When orthorhombic Pt₃Cu (No. 47) is calculated with GGA-PBEsol, the volume per atom is 14.3 Å3/atom.

We ran vdW-DF on trigonal Hg₂SSe (No. 156) (-1% strain applied along the [0001] axis) and found that its volume per atom is 30.5 Å3/atom.

We ran GGA-PBE on rhombohedral In₅PSb₄ (No. 160) and found that its volume per atom is 34.5 Å3/atom.

We ran PBE+D3(BJ) on monoclinic lithium tetrachlorogallate (No. 12) (+1.5% strain applied along the [010] axis) and found that its volume per atom is 21.2 Å3/atom.

We ran GGA-PBE on rhombohedral In₂CO (No. 166) (-0.8% strain applied along the [0001] axis) and found that its volume per atom is 14.0 Å3/atom.

We ran GGA-PBE on perovskite cesium cadmium fluoride (-2% strain applied along the [110] axis) and found that its volume per atom is 18.7 Å3/atom.

When orthorhombic Cs₂PdAs₂ (No. 63) is calculated with GGA-PBE, the volume per atom is 35.6 Å3/atom.

We ran GGA-PBEsol on orthorhombic gold(III) selenide (No. 43) and found that its volume per atom is 22.6 Å3/atom.

When orthorhombic Sc₃Al₂N₅ (No. 71) (-0.5% equibiaxial strain in (001)) is calculated with GGA-PBEsol, the volume per atom is 10.1 Å3/atom.

We ran SevenNet-l3i5 (machine-learned potential) on orthorhombic CdZnSSe (No. 25) (-1% equibiaxial strain in (010)) and found that its volume per atom is 24.6 Å3/atom.

When trigonal tin nitride (No. 159) is calculated with GGA-PBEsol, the volume per atom is 16.9 Å3/atom.

We ran PET-OMat-S (machine-learned potential) on monoclinic LiSb₃Se₈ (No. 14) (at 3 GPa) and found that its volume per atom is 25.1 Å3/atom.

When hexagonal Na₆PBi (No. 187) is calculated with SevenNet-0 (machine-learned potential), the volume per atom is 27.9 Å3/atom.

We ran GGA-PBE on tetragonal CuBiO₂ (No. 99) and found that its volume per atom is 15.4 Å3/atom.

When B2 ScRu is calculated with GGA-PBE, the volume per atom is 16.5 Å3/atom. Measurements on ScRu (Pm-3m) find a volume of 16.43 Å³/atom (diffraction).

We ran CHGNet 0.3.0 (machine-learned potential) on cubic lanthanum aluminate (No. 221) (+1.6% equibiaxial strain in (001)) and found that its volume per atom is 11.3 Å3/atom. Experimentally, unstrained LaAlO3 (Pm-3m) has a volume of 11.08 Å³/atom (diffraction).

We ran GGA-PBE on rhombohedral HgSnBi₂ (No. 160) and found that its volume per atom is 40.1 Å3/atom.

When monoclinic Ge₆S₃SeTe₂ (No. 12) is calculated with DFT-LDA, the volume per atom is 21.1 Å3/atom.

We ran GGA-PBE on hexagonal ZrMoN₂ (No. 187) and found that its volume per atom is 11.0 Å3/atom.

We ran GGA-PBEsol on orthorhombic Fe₃NiO₄ (No. 47) (-2% equibiaxial strain in (001)) and found that its volume per atom is 9.4 Å3/atom.

We ran r²SCAN on tetragonal Sb₂S₂Te (No. 139) and found that its volume per atom is 25.7 Å3/atom.

We ran SCAN on cubic Mg₄TiSiO₈ (No. 216) and found that its volume per atom is 9.9 Å3/atom.

When orthorhombic HfZr₂MoO₈ (No. 25) is calculated with CHGNet 0.3.0 (machine-learned potential), the volume per atom is 11.4 Å3/atom.

When B1 indium nitride is calculated with GGA-PBE, the volume per atom is 12.9 Å3/atom. In experiments on InN (P63mc), the volume is 15.39 Å³/atom (diffraction).